{"formula": "antimony(III) telluride", "sg": "Immm, No. 71", "case": "(1 0 0) facet, slab thickness = 8.6 Å", "expt.": "Sb2Te3 (R-3m): work function 4.45 eV (bulk material value)", "xc": "DFT (LDA)", "work function φ [eV]": 4.69}
{"formula": "CsCl-type IrGa", "sg": "Pm-3m", "case": "(110) surface, 10.8 Å film", "xc": "HSEsol", "work function φ [eV]": 4.97}
{"formula": "Ni-Au-Sn compound NiAuSn₈", "sg": "C222, No. 21", "case": "(0 1 0) facet, slab thickness = 22.8 Å", "xc": "DFT (PBEsol)", "work function φ [eV]": 3.97}
{"formula": "nickel arsenide", "case": "(112̄0)-cut slab, approx. thickness 7 Å, Co instead of the outermost Ni", "xc": "DFT (PBE)", "work function φ [eV]": 4.95}
{"formula": "platinum palladium silicide (PtPdSi₂)", "sg": "Pmn2₁, No. 31", "case": "(0 1 0) facet, slab thickness = 11.1 Å", "xc": "vdW-DF", "work function φ [eV]": 4.86}
{"formula": "PbSiC₂", "sg": "P3m1, No. 156", "case": "(112̄0) facet, slab thickness = 8.5 Å", "xc": "PBE+D3(BJ)", "work function φ [eV]": 4.78}
{"formula": "alpha-nickel monosulfide", "sg": "P6₃/mmc, No. 194", "case": "(112̄0) facet, slab thickness = 3.4 Å", "xc": "DFT (LDA)", "work function φ [eV]": 5.25}
{"formula": "K-Au compound K₂Au₃", "sg": "Immm, No. 71", "case": "(1 0 0) facet, slab thickness = 7.3 Å", "xc": "optB86b-vdW", "work function φ [eV]": 3.35}
{"formula": "lithium silver phosphide (Li₂AgP)", "sg": "P6₃/mmc, No. 194", "case": "(0001) facet, slab thickness = 7.6 Å", "xc": "DFT (PBEsol)", "work function φ [eV]": 1.98}
{"formula": "aluminum diboride", "case": "(112̄0)-cut slab, approx. thickness 8 Å, Mg instead of the outermost Al", "xc": "DFT (LDA)", "work function φ [eV]": 4.46}
{"formula": "RuNi", "sg": "P4/mmm", "case": "(110) surface, 10.9 Å film", "xc": "r2SCAN+rVV10", "work function φ [eV]": 4.97}
{"formula": "titanium vanadium silicide (TiVSi₄)", "sg": "Amm2, No. 38", "case": "(0 1 0) facet, slab thickness = 5.2 Å", "xc": "optB88-vdW", "work function φ [eV]": 4.84}
{"formula": "Ag-Cu-Al compound AgCuAl", "sg": "I4mm, No. 107", "case": "(1 0 0) facet, slab thickness = 7.9 Å", "xc": "DFT (PBE)", "work function φ [eV]": 4.10}
{"formula": "rock-salt titanium mononitride", "sg": "Fm3̄m, No. 225", "case": "(1 1 0) facet, slab thickness = 4.5 Å", "expt.": "TiN (Fm-3m): work function 4.6 eV", "xc": "DFT (PBE)", "work function φ [eV]": 3.26}
{"formula": "1T-platinum diselenide", "sg": "P3̄m1, No. 164", "case": "2D sheet, 4-layer", "xc": "DFT (LDA)", "work function φ [eV]": 5.04}
{"formula": "TiMoTe4", "case": "sheet", "xc": "DFT (LDA)", "remark": "doubtful", "work function φ [eV]": 5.24}
{"formula": "beta-strontium disilicide", "sg": "I4₁/amd, No. 141", "case": "(1 1 0) facet, slab thickness = 6.2 Å", "xc": "PBEsol+D3", "work function φ [eV]": 3.38}
{"formula": "cobalt nickel silicide (CoNiSi₄)", "sg": "R3̄m, No. 166", "case": "(112̄0) facet, slab thickness = 7.5 Å", "xc": "DFT (LDA)", "work function φ [eV]": 5.21}
{"formula": "B2 TiRu", "sg": "Pm-3m", "case": "(110) surface, 10.9 Å film", "xc": "DFT (PBE)", "work function φ [eV]": 4.47}
{"formula": "titanium(IV) sulfide", "sg": "P3̄m1, No. 164", "case": "2D sheet, 2-layer", "xc": "DFT (LDA)", "work function φ [eV]": 6.09}
{"formula": "lutetium monosulfide", "case": "(001)-cut slab, around 11 Å in thickness", "xc": "DFT (PBEsol)", "work function φ [eV]": 2.56}
{"formula": "tantalum tungsten nitride (TaWN₂)", "sg": "P3m1, No. 156", "case": "(112̄0) facet, slab thickness = 7.5 Å", "xc": "DFT (PBEsol)", "work function φ [eV]": 3.92}
{"formula": "FeGa3", "sg": "P42/mnm", "case": "(001) surface, 13.1 Å film", "xc": "AM05", "remark": "doubtful", "work function φ [eV]": 4.30}
{"formula": "Gd-Pd compound GdPd₃", "sg": "Pm3̄m, No. 221", "case": "(1 1 1) facet, slab thickness = 9.4 Å", "xc": "DFT (PBE)", "work function φ [eV]": 3.76}
{"formula": "nickel monoaluminide", "sg": "R3̄m, No. 166", "case": "(112̄0) facet, slab thickness = 6.8 Å", "expt.": "NiAl (Pm-3m): work function 4.8 eV (single crystal, (110) face)", "xc": "DFT (PBEsol)", "work function φ [eV]": 4.40}
{"formula": "titanium disilicide", "case": "(001)-cut slab, approx. thickness 7 Å, Ta instead of the outermost Si", "xc": "DFT (r2SCAN)", "work function φ [eV]": 4.65}
{"formula": "V₃CN₂", "sg": "P3̄m1, No. 164", "case": "(101̄0) facet, slab thickness = 7.6 Å", "xc": "DFT (PBE)", "work function φ [eV]": 4.20}
{"formula": "Fe3Ge", "sg": "Pm-3m", "case": "(111) surface, 8.4 Å film", "xc": "DFT (PBE)", "work function φ [eV]": 4.62}
{"formula": "Ru-Ag compound RuAg₂", "sg": "Fm3̄m, No. 225", "case": "(1 1 1) facet, slab thickness = 3.6 Å", "xc": "DFT (PBE)", "remark": "doubtful", "work function φ [eV]": 4.44}
{"formula": "niobium diboride", "case": "(112̄0)-cut slab, around 9 Å in thickness", "xc": "DFT (PBEsol)", "work function φ [eV]": 4.74}
{"formula": "YNi2Ge2", "sg": "I4/mmm", "case": "(100) surface, 8.1 Å film", "xc": "DFT (r2SCAN)", "work function φ [eV]": 4.27}
{"formula": "2H-TaS2", "sg": "P63/mmc", "case": "sheet, 1 layer", "expt.": "TaS2 (P63/mmc): work function 5.6 eV", "xc": "WC", "work function φ [eV]": 5.96}